Calculated properties

Crystal & Space group & Functional & Lowest direct quasiparticle bandgap at the evGW₀ level [eV] & lab value \\
\hline
NaSbSe2 & R-3m & evGW0 from r²SCAN & 1.58 & NaSbSe2 (Fm-3m): band gap 1.3 eV (298 K, approximate) \\
pyrite-type PtP2 & Pa-3 & evGW0 from PBE & 1.97 & - \\
germanium monotelluride (GeTe) & P6$_{3}$mc, hexagonal & evGW0 from r²SCAN & 2.19 & - \\
Al$_{2}$VO$_{4}$(PO$_{4}$) & C2, monoclinic & evGW0 from r²SCAN & 8.19 & - \\
ordered Ba$_{1.5}$Ca$_{0.5}$PBr & Cm, monoclinic & evGW0 from r²SCAN & 2.68 & - \\
HfZrN$_{2}$S & P3m1, trigonal & evGW0 from PBE & 2.79 & - \\
NaLiZnS2 & P3m1 & evGW0 from r²SCAN & 4.08 & NaLiZnS2 (alloy, P-3m1): band gap 3.41 eV (UV-Vis transmission) \\
Cs$_{3}$As$_{5}$O$_{9}$ & P31m, trigonal & evGW0 from r²SCAN & 5.92 & - \\
Tl4GeO4 & I-4 & evGW0 from r²SCAN & 3.60 & - \\
WSi$_{2}$N$_{4}$ & R3m, rhombohedral & evGW0 from r²SCAN & 3.18 & - \\
InTiNbO$_{6}$ & P4$_{2}$, tetragonal & evGW0 from r²SCAN & 4.29 & - \\
chalcopyrite CaGeN$_{2}$ & - & evGW0 from r²SCAN & 4.52 & - \\
Be2VN3 & Cmc21 & evGW0 from r²SCAN & 3.34 & - \\